| Formula | Space group | System | Functional | Remark | Result | lab value |
|---|---|---|---|---|---|---|
| TbPt2B | P6_222, no. 180 | - | PBE | - | ΔE_f -1.0 eV per atom | - |
| W2Se7 | P3m1, no. 156 | - | HSE06 | - | computed band gap E_g 1.4 eV | - |
| LaFeRhO6 | P2_1/m, no. 11 | - | r2SCAN+U | - | calculated density 5.65 g/cm3; energy relative to the most stable decomposition products 154 meV per atom | - |
| SrZnF4 | I41/a | - | G0W0 with spin-orbit coupling | - | computed band gap E_g 9.7 eV | - |
| low-temperature NaTiSi2O6 pyroxene | - | - | r2SCAN+U | - | calculated density 3.35 g/cm3; energy relative to the most stable decomposition products -59 meV per atom | - |
| FeBeSi | P3212 | - | r2SCAN | - | net spin moment 0.0 μB/atom | - |
| Ca2YN2 | P-3m1 | - | r2SCAN | - | ΔE_f -1.2 eV per atom | - |
| KNi2Sb2 | C2/m, no. 12 | - | r2SCAN | - | calculated density 5.59 g/cm3; energy relative to the most stable decomposition products 49 meV per atom; crystal binding energy relative to isolated atoms 3.33 eV per atom; DOS at the Fermi level 0.46 per eV per atom | - |
| Na3LuSnO5 | C2/m, no. 12 | gap: HSE06, wavelength: 589, thickness: 500 | r2SCAN with independent particles and HSE06's gap, at 589 nm | - | refractive index at 589 nm (for photon energies below the direct gap) 1.82; Δn at 589 nm (for hν < direct E_g) 0.074 | - |
| Tl2PdSnS4 | I4/mcm, no. 140 | - | r2SCAN+rVV10, from the elastic constants | - | compressional wave speed in the polycrystal 2.95 km/s; S-wave velocity V_S of the polycrystalline aggregate 1.52 km/s; Debye temperature θ_D calculated from elastic constants 168 K | - |
| BaZn2Al2 | I4/mmm, no. 139 | - | r2SCAN | - | K_0 53 GPa | - |
| SrEu2Cl6 | P-3, no. 147 | - | r2SCAN | - | volume per atom 26 Å³ per atom | - |
| Rb2NaNiF6 | I4/mmm, no. 139 | - | r2SCAN+U | - | volume per atom 14 Å³ per atom | - |
| Mg2ZnBeS4 | I-4, no. 82 | - | r2SCAN | - | net spin moment 0.0 μB/atom | - |
| potassium trifluoroargentate(II) (KAgF3) | Pnma, no. 62 | - | HSE06 | - | computed band gap E_g 1.4 eV | - |
| CaMnF5 | Immm, no. 71 | - | r2SCAN+U | the magnetic order is undecided | maximum magnetic moment on an individual atom 3.27 Bohr magnetons; volume magnetization μ_0M 0.45 T; E(lowest non-FM order) − E(FM) 0.0 meV per magnetic atom | - |
| KFe(SO4)2·H2O | P21/m | - | r2SCAN+rVV10 | - | volume per atom 12 Å³ per atom | volume 11.94 Å³/atom (diffraction) |
| CoBrCl | Pna2_1, no. 33 | - | r2SCAN+U+rVV10 | - | ΔE_f -0.8 eV per atom | - |
| orthorhombic lead(II) fluoride | - | - | r2SCAN+rVV10 | - | calculated density 8.72 g/cm3; energy relative to the most stable decomposition products -203 meV per atom; crystal binding energy relative to isolated atoms 4.22 eV per atom | density 8.24 g/cm³ (α, orthorhombic), cohesive energy 244.2 kcal/mol, or 3.53 eV per atom (PbCl2 type) |
| PdVO4 | I4_1md, no. 109 | - | r2SCAN+rVV10 | - | maximum magnetic moment on an individual atom 0.65 Bohr magnetons; volume magnetization μ_0M 0.00 T; E(lowest non-FM order) − E(FM) -15 meV per magnetic atom | - |
| ZrPtGe | Pnma, no. 62 | - | r2SCAN | - | volume per atom 17 Å³ per atom | volume 16.91 Å³/atom (295 K, diffraction) |
| YNi2B2 | C2/c, no. 15 | - | r2SCAN | - | ΔE_f -0.6 eV per atom | - |
| AgIn2AsSe2 | I-4m2, no. 119 | - | r2SCAN+rVV10 | - | calculated density 5.68 g/cm3; energy relative to the most stable decomposition products 11 meV per atom; crystal binding energy relative to isolated atoms 3.26 eV per atom | - |
| Na5Mg3Mn2Se10 | C2/m, no. 12 | - | r2SCAN | - | ΔE_f -1.1 eV per atom | - |
| AlThF7 | P2_1, no. 4 | - | r2SCAN | - | volume per atom 14 Å³ per atom | - |
| ScTi8Cl18 | P1 | - | r2SCAN+U+rVV10 | - | volume per atom 23 Å³ per atom | - |
| LaLuSe3 | Cmcm, no. 63 | - | G0W0@r2SCAN | - | smallest direct energy gap from single-shot GW with r²SCAN orbitals and eigenvalues 2.05 eV; r2SCAN-based G0W0 direct–fundamental gap difference 0.40 eV | - |
| CaAu4Cd2 | I4/mmm, no. 139 | - | r2SCAN | - | net spin moment 0.0 μB/atom | - |
| calcite-type gallium borate | - | - | DD-r2SCANH with spin-orbit coupling | - | DD-r²SCANH E_g(min. direct) − E_g(fundamental) 0.00 eV | - |
| zinc-blende cobalt(II) oxide | - | - | r2SCAN+U | - | volume per atom 12 Å³ per atom | CoO (Fm-3m): volume 9.71 Å³/atom (diffraction) |
| AlRuO4 | I4_1md, no. 109 | - | r2SCAN+rVV10 | - | net spin moment 0.0 μB/atom | - |
| K2Ga3Te4 | R-3m, no. 166 | - | r2SCAN+rVV10 | - | computed band gap E_g 0.9 eV | - |